Computed values

Fe5NiO8 (R-3m) was studied in CHGNet 0.3.0 (machine-learned potential) (remark: not the ground state), where its volume equals 11.1 Å³ per atom. Within PBEsol, WN (P63/mmc) is found to have a volume of 10.0 Å³ per atom. Experiment gives WN (P-6m2) a volume of 10.23 Å³/atom (diffraction). BaAgTeF (#129) was studied in PET-MAD-S 1.6+D3(BJ) (machine-learned potential), where its volume equals 24.5 Å³ per atom. ErZrC2 (R-3m) was studied in SevenNet-0 (machine-learned potential), where its volume equals 14.6 Å³ per atom.